Computed values

r²SCAN run on Na3Cu2H6 (space group I4/mmm) finished: density ρ = 2.99 g/cm^3, formation energy ΔEcp relative to the most competing phases = 42 meV per atom, cohesive energy = 2.42 eV/atom, total DOS at the Fermi energy = 0.05 per eV per atom
r²SCAN run on Ti2Ga (space group P63/mmc) finished: formation energy per atom = -0.5 eV/atom; vs experimental value: formation enthalpy -117 kJ/mol (give or take 0.015, by high-temperature direct synthesis calorimetry)
r²SCAN run on CrTi2F9 (space group P-3m1) finished: cell volume per atom = 15 Å³/atom
r²SCANh run on Hg2AuAlSe4 (space group I-42m) finished: formation energy per atom = -0.4 eV/atom
the study of a defect in DD-RSH-CAM (with r²SCAN+rVV10's lattice and size correction) run on alacranite (As8S9), Be interstitial finished: donor ionisation energy EC − ED calculated with DD-RSH-CAM = 1.76 eV, DD-RSH-CAM depth of the defect's deepest level from the nearer band edge = 1.18 eV
RPBE run on TcFeSi (space group P3m1), (11-20) surface finished: RPBE adsorption energy of O = -0.49 eV, RPBE adsorption energy of C = 1.91 eV, difference in energy of adsorption (C minus O) at the GGA-RPBE level = 2.402 eV
r²SCAN run on CdP4 (space group P21/c) finished: formation energy per atom = -0.1 eV/atom
r²SCAN run on ZrFe3Si2 (space group C2/m), (20-1) surface finished: workfunction = 3.6 eV
r²SCAN+rVV10 run on HfTi4N4 (space group I4/m) finished: calculated band-gap energy = 0.0 eV
r²SCAN run on La27CrIr17 (space group P1), (012) surface finished: surface energy = 0.9 J/m²
r²SCAN run on Ti4VSi3 (space group I4/mcm), (111) surface finished: surface energy = 2.3 J/m²
r²SCAN run on CrB-type HfPt, face: (0 1 0), rich: Pt finished: surface energy of the most stable (010) termination in the Pt-rich limit = 1.85 J/m², work function of the most stable (010) termination in the Pt-rich limit = 4.10 eV
r²SCAN run on LuInO3 (space group P63cm) finished: density ρ = 8.29 g/cm^3, formation energy ΔEcp relative to the most competing phases = 33 meV per atom, cohesive energy = 5.87 eV/atom; vs experimental value: density 8.3 g/cm³
HSE run on Cu2ZnSnTe3Se (space group Cm) finished: calculated minimum vertical gap between the valence and conduction bands = 0.50 eV, calculated band-gap energy (incl. SOC) = 0.23 eV
r²SCAN run on Sc2ZrAg (space group P4/mmm) finished: shear modulus of elasticity = 35 GPa, Young's modulus = 92 GPa
HSE run on BiIn24As7O56 (space group C2) finished: calculated band-gap energy = 2.3 eV